DFT results

| crystal | space group | case | experiment | theory | remark | result |
|---|---|---|---|---|---|---|
| C10H9N3 | P-1 | - | volume 10.40 Å³/atom (200 K, diffraction) | HSE06+D3 | - | volume 10 Å³/atom |
| Sc<sub>3</sub>As<sub>2</sub>Se | P-3m1 | +1.5% uniaxial strain along [11-20], other dimensions held | - | r²SCAN | - | reflectance at 589 nm 32.88 %; refractive index at 589 nm 3.108; extinction coefficient at 589 nm 1.283; refractive index at 193 nm 1.859; extinction coefficient at 193 nm 1.865 |
| V<sub>3</sub>Ti<sub>3</sub>C<sub>4</sub> | P3m1 | - | - | HSE03 | - | calculated band gap 0.0 eV |
| W<sub>4</sub>S<sub>4</sub>Te<sub>3</sub>Se | Cm | - | - | r2SCAN+D3(BJ) | - | lattice constant a 27.07 Å; lattice constant b 3.308 Å; lattice constant c 5.726 Å; density 8.781 g/cm³; mean distance to the nearest neighbour 2.521 Å; β of the conventional cell 102.2 ° |
| Cu<sub>3</sub>Ag<sub>5</sub> | P4/mmm | - | - | PET-MAD-S 1.6 (machine-learned potential) | - | volume 15 Å³/atom |
| GaV<sub>2</sub>Cl<sub>6</sub> | C2/m | - | - | rev-vdW-DF2 | - | volume 23 Å³/atom |
| Cu<sub>3</sub>Li | Pm-3m | - | - | HSE06 | doubtful: it includes the strain energy of another functional's geometry | formation energy 0.0 eV/atom |
| SnHBr<sub>3</sub> | P6<sub>3</sub> | - | - | rVV10 | - | hole mass (harmonic mean over directions) 2.068 m_e |
| PdCu3Au | Cm | at 4 GPa | - | PET-OMat-S (machine-learned potential) | - | volume 13 Å³/atom |
| Ni<sub>2</sub>Co<sub>5</sub>Si<sub>2</sub>Ge<sub>2</sub> | P3m1 | - | - | PBEsol | - | lattice constant a 3.848 Å; lattice constant c 9.717 Å; density 8.174 g/cm³; mean distance to the nearest neighbour 2.310 Å; shortest distance from Si to its first shell of neighbours 2.236 Å; longest distance from Si to its first shell of neighbours 2.615 Å |
| TiSrBaS<sub>4</sub> | I4mm | on the lattice of BaSrZrS4 | - | HSE06 | - | calculated smallest direct gap 0.991 eV |
| PtCr | Pmma | on the lattice of VPt | - | HSE06 | - | density of states within about 0.2 eV of the Fermi level 0.426 states/eV per atom; mean Fermi velocity 6.396 10⁵ m/s |
| SnHf<sub>3</sub>Se<sub>8</sub> | R-3m | - | - | BEEF-vdW | doubtful: it includes the strain energy of another functional's geometry | formation energy -1.0 eV/atom |
| Pd<sub>5</sub>Ni<sub>5</sub>Ta<sub>2</sub> | Pmmm | -1% uniaxial strain along [010] | - | EAM (force field) | - | volume 14 Å³/atom |
| 4H-ZnS | P6<sub>3</sub>mc | - | ZnS (phase not stated): refractive index 2.4 (Ag-activated) | mBJ | - | onset of strong absorption (10 per μm) 4.979 eV; reflectance at 589 nm 14.23 %; refractive index at 589 nm 2.211; extinction coefficient at 589 nm 0.000; refractive index at 193 nm 2.994; extinction coefficient at 193 nm 1.135 |
| SnK<sub>2</sub>As<sub>2</sub> | Ibam | - | - | r²SCAN | doubtful | hole mass (harmonic mean over directions) 1.389 m_e |
| Sn<sub>2</sub>Te<sub>3</sub> | R-3m | +3.6% biaxial strain in the (0001) plane, other dimensions held | - | r²SCAN | - | density of states within about 0.2 eV of the Fermi level 0.546 states/eV per atom |
| InB<sub>3</sub>N<sub>3</sub>P | Amm2 | - | - | PBEsol | - | density of states within about 0.2 eV of the Fermi level 0.323 states/eV per atom |
| BiCu<sub>2</sub>YO<sub>2</sub>Se<sub>2</sub> | Cmm2 | Cmm2 order | - | HSE06 | - | formation energy -1.5 eV/atom |
| beta-MnNi | - | - | - | OFR2 | - | density of states within about 0.2 eV of the Fermi level 0.725 states/eV per atom; mean Fermi velocity 3.302 10⁵ m/s; spin polarisation near the Fermi level -57.92 %; largest spin moment on one atom 3.609 μB |
| In<sub>2</sub>Si<sub>2</sub>S<sub>5</sub>O | Cm | on the lattice of Al2Si2S5O | - | HSE06 | - | calculated smallest direct gap 2.293 eV |
| orthorhombic CdCu<sub>2</sub>GeS<sub>4</sub> | - | +1.6% uniaxial strain along [001], other dimensions held | - | HSE06 | - | mean distance to the nearest neighbour 2.300 Å; shortest distance from S to its first shell of neighbours 2.235 Å; longest distance from S to its first shell of neighbours 2.572 Å |
| OsMnSi<sub>2</sub> | P2<sub>1</sub> | - | - | PBEsol | - | lattice constant a 4.601 Å; lattice constant b 4.635 Å; lattice constant c 4.602 Å; density 10.20 g/cm³; mean distance to the nearest neighbour 2.322 Å; β of the conventional cell 90.18 ° |
| TiZrSe<sub>2</sub>S<sub>2</sub> | P2/m | - | - | r2SCAN+D3(BJ) | - | volume 22 Å³/atom |